DFT results

In2GaAlO6 (R3), +4.5% biaxial strain in the (10-10) plane by SevenNet-0+D3(BJ) (machine-learned potential) => volume 11.6 Å³/atom
rutile MgF2 (P42/mnm), -3.6% biaxial strain in the (001) plane by PBE+D3 => energy relative to the unstrained cell 16.84 meV/atom, mean in-plane stress, positive in tension -6.918 GPa
tetragonal Lu6ZnInC2 (lutetium zinc indium carbide) (P4/mmm) by PBE+D4 => density of states within about 0.2 eV of the Fermi level 0.679 states/eV per atom
trigonal ordered In0.5Ga0.5N (P3m1), ε_[11-20] = -1%, uniaxial by GW (G0W0@PBE) => calculated smallest direct gap 0.843 eV [expt.: In0.5Ga0.5N (alloy, wurtzite, P63mc): band gap = 1.75 eV (film, 295 K, optical absorption)]
ordered AlTe0.5Se0.25S0.25, ultrathin sheet by HSE06 (remark: doubtful: differences from other cells or methods may come from unequal k-meshes, smearings or other settings) => calculated band gap 2.44 eV
Co3Cu4Al (P3m1) by revPBE => calculated band gap 0.00 eV
PbZnSSe (P3m1) by PBEsol => calculated smallest direct gap 1.177 eV
orthorhombic HfNbO4 (hafnium niobium oxide) (Pmmn) by PBE => lattice constant a 3.574 Å, lattice constant b 3.592 Å, lattice constant c 10.39 Å, density 8.352 g/cm³, mean distance to the nearest neighbour 2.050 Å, shortest distance from O to its first shell of neighbours 2.038 Å
monoclinic ordered Na0.25Rb0.75H (C2) by r2SCAN => calculated band gap 3.29 eV
Sn3ZnO4 (R3m), at 1 GPa by LDA => volume 15.8 Å³/atom
MgO (magnesium oxide) by LDA => hole mass (harmonic mean over directions) 0.837 m_e
rhombohedral ordered NaLiS0.5Se0.5 (R3m) by LDA (remark: doubtful) => hole mass (harmonic mean over directions) 0.760 m_e
FeNi (R-3m), on the lattice of FePd by PBEsol => magnetic moment 1.78 μB/atom [expt.: unstrained FeNi (alloy, Fm-3m): saturation moment per atom = 1.64 μB (magnetic induction)]
tetragonal Pb2ZrRuO6 (lead zirconium ruthenium oxide) (I4mm) by PBEsol => volume 13.2 Å³/atom
zinc-blende HgSe (F-43m) by PBE+D3 => volume 29.4 Å³/atom [expt.: volume = 28.07 Å³/atom (diffraction)]
VNiSi (F-43m), +1.12% shear strain between [001] and [110] by PBEsol => density of states within about 0.2 eV of the Fermi level 1.323 states/eV per atom, mean Fermi velocity 1.448 10⁵ m/s, spin polarisation near the Fermi level 77.56 %, largest spin moment on one atom 0.742 μB, energy relative to the unstrained cell 0.480 meV/atom, shear stress 1.040 GPa
monoclinic CuCo2CrO4 (copper cobalt chromium oxide) (C2/m) by PET-OMat-S (machine-learned potential) => bulk modulus 156 GPa
rhombohedral ZnSnN2 (zinc tin nitride) (R3m) by PET-MAD-S 1.6 (machine-learned potential) (remark: without LO-TO splitting) => highest zone-center phonon 659 cm-1
GaSb (gallium antimonide), under biaxial strain of +1% in the (001) plane by PBEsol => density 5.511 g/cm³, mean distance to the nearest neighbour 2.656 Å, shortest distance from Sb to its first shell of neighbours 2.656 Å, longest distance from Sb to its first shell of neighbours 2.656 Å, strain normal to the (001) plane -0.887 % [expt.: unstrained GaSb (F-43m): density = 5.6137 g/cm³ (single crystal, 298 K)]
monoclinic ordered CoGe0.5Si0.5 (P21) by MACE-MPA-0 (machine-learned potential) => volume 11.5 Å³/atom
tetragonal NaAlSi (sodium aluminum silicide) (P4/nmm), under biaxial strain of +1.5% in the (001) plane by PBEsol => strain normal to the (001) plane -0.887 %
trigonal Mn-Fe-Pt-Ni compound MnFePtNi9 (P3m1) by LAK => magnetic moment 1.16 μB/atom
trigonal ordered Mg0.5Zn0.5O (P3m1), +1.5% uniaxial deformation along [0001], cell otherwise fixed by PBEsol => mean distance to the nearest neighbour 1.982 Å, shortest distance from Mg to its first shell of neighbours 1.971 Å, longest distance from Mg to its first shell of neighbours 2.001 Å
HfTiO4 (P4/mmm) by SevenNet-0 (machine-learned potential) => volume 10.1 Å³/atom
Si2CO6 (C2), +1.2% uniaxial strain along [010] by MACE-MPA-0 (machine-learned potential) => energy relative to the unstrained cell 0.666 meV/atom, uniaxial stress, positive in tension 1.658 GPa
tetragonal Mn-Ir-Al compound MnIrAl2 (P4/mmm) by PBEsol => volume 12.9 Å³/atom
tetragonal Sr2PbRuO6 (strontium lead ruthenium oxide) (P4/mmm) by PBEsol (remark: doubtful) => magnetic moment 0.25 μB/atom
PbSb2O6-type CaSb2O6 by HSE06@PBE => calculated smallest direct gap 4.680 eV
rhombohedral LaScB2O6 (R-3), ε_[11-20] = -1.5%, uniaxial by PBEsol (remark: doubtful) => electron effective mass 2.94 m_e
cubic ordered Al0.75In0.25P (P-43m), under biaxial strain of -0.5% in the (001) plane by GFN1-xTB (tight binding) => volume 22.5 Å³/atom
hexagonal YAgO3 (yttrium silver oxide) (P63cm) by r2SCAN+rVV10 => volume 13.6 Å³/atom
monoclinic Pb6S3SeTe2 (C2/m), under biaxial strain of +1% in the (100) plane by PBE (remark: doubtful) => hole mass (harmonic mean over directions) 0.152 m_e